Simulation summary

When ordered Na0.5Li0.5O (space group Cm, monoclinic) is calculated with r2SCAN, the theoretical energy gap is 2.0 eV.
We ran r2SCAN on Ge substituting for Ga in YGaAl2N4 (space group Pm) (1 in 4) and found that its substitution energy E_sub is 2.2 eV.
When CrMn2Ni (space group P4/mmm, tetragonal) is calculated with r2SCAN (remark: doubtful), the total magnetic moment per atom is 1.3 μB per atom.
We ran r2SCAN on a P substitutional on S (site 1 of 2) in ordered ScSe0.25S0.75 (space group Cmmm, orthorhombic) (sublattice concentration 1/12) and found that its substitution energy E_sub is 0.4 eV.
We ran r2SCAN on Ca2VMnO7 (space group Cm, monoclinic) and found that its theoretical widest gap in the density of states around EF is 1.480 eV and its theoretical energy gap between occupied and unoccupied states is 1.480 eV.
We ran r2SCAN+SOC on La4Au6CuAgAl8 (space group I-42m) and found that its enthalpy of formation is -0.8 eV per atom.
When the (001) facet of Nb2B3 (space group Cmcm, orthorhombic) (thickness t = 4.7 Å) is calculated with r2SCAN+SOC, the work function is 4.4 eV.
We ran r2SCAN on Ca2CuFeO3S (space group P4/nmm, tetragonal) and found that its D(E) averaged from about 0.4 eV below to about 0.4 eV above EF is 0.134 states/eV per atom, its spin polarisation near the Fermi level is -55.96 % and its maximum local spin moment is 3.753 Bohr magnetons. As measured, Ca2CuFeO3S (P-42m) has an ordered moment of 3.78 μB (for Fe, 8 K, neutron powder diffraction).
We ran vdW-DF-cx on a neutral Pd-site vacancy (14-fold site) in CaPd4Ga2Al (space group R-3m, rhombohedral) (32-atom supercell, referenced to the pure elements) (remark: doubtful: it includes the strain energy of another functional's geometry) and found that its defect formation enthalpy ΔHf is 1.8 eV.
When a Hg substitutional on Zn (site 2 of 2) in ordered Mg0.2Cd0.4Zn0.4O (space group Cm, monoclinic) (sublattice concentration 1/6) is calculated with SOGGA11, the theoretical widest gap in the density of states around EF is 0.480 eV and the theoretical energy gap between occupied and unoccupied states is 0.480 eV.
When the (100) facet of ZrNbSb (space group Pnma, orthorhombic) (thickness t = 14.7 Å) is calculated with HSE06, the D(E) averaged from about 0.2 eV below to about 0.2 eV above EF is 0.498 states/eV per atom.
When a Bi substitutional on Cd in wurtz-stannite copper cadmium tin sulfide (sublattice concentration 1/4) is calculated with vdW-DF2 (remark: doubtful: it includes the strain energy of another functional's geometry), the substitution energy E_sub is 1.6 eV.
We ran HSE06 on Ga4PAs2Sb (space group Pm) and found that its theoretical widest gap in the density of states around EF is 0.658 eV and its theoretical energy gap between occupied and unoccupied states is 0.658 eV.
When a C substitutional on N in dicalcium nitride (space group R-3m, rhombohedral) (sublattice concentration 1/16) is calculated with LDA, the substitution energy E_sub is 4.3 eV.
When a neutral Au antisite on the Sc site in ScNi2Au (space group P4/mmm, tetragonal) (cell size N_atoms = 32) is calculated with r2SCAN, the average outward displacement of the defect's nearest neighbors is 0.013 Å and the largest host-atom relaxation distance is 0.022 Å.
When Te substituting for Ge (site 2 of 2) in GeS2 (space group Fdd2) (1 in 12) is calculated with HSE06, the theoretical widest gap in the density of states around EF is 3.158 eV and the theoretical energy gap between occupied and unoccupied states is 3.158 eV. In experiments on undoped GeS2 (amorphous), the optical gap is 3.2 eV (298 K, approximate).
When the (110) facet of BaCuMnSe3 (space group Cmcm, orthorhombic) (thickness t = 3.8 Å) is calculated with r2SCAN, the maximum local spin moment is 4.104 Bohr magnetons.
When HfNi4 (space group I4/m, tetragonal) is calculated with PBEsol, the K0 is 200 GPa.
We ran WC on Al2Se2Te (space group I41md) and found that its reciprocal of the direction-averaged inverse hole effective mass is 1.502 m₀.
When Zn2MnNbO6 (space group P1, triclinic) is calculated with r2SCAN, the volume per atom is 11 Å³/atom.
We ran r2SCAN on the (11-20) facet of ordered AlP0.5Sb0.5 (space group R3m, rhombohedral) (thickness t = 10.3 Å) and found that its EA is 4.4 eV.
When HfZr3O8 (space group I-42m) is calculated with r2SCAN, the volume per atom is 11 Å³/atom.
When a Li substitutional on Mg in CaMg2Pt (space group Pnma, orthorhombic) (sublattice concentration 1/16) is calculated with r2SCAN, the D(E) averaged from about 0.4 eV below to about 0.4 eV above EF is 0.463 states/eV per atom.
We ran HSEsol on the (010) surface of RbNbS3 (space group Cmc21) (18.2 Å film) and found that its EA is 4.7 eV.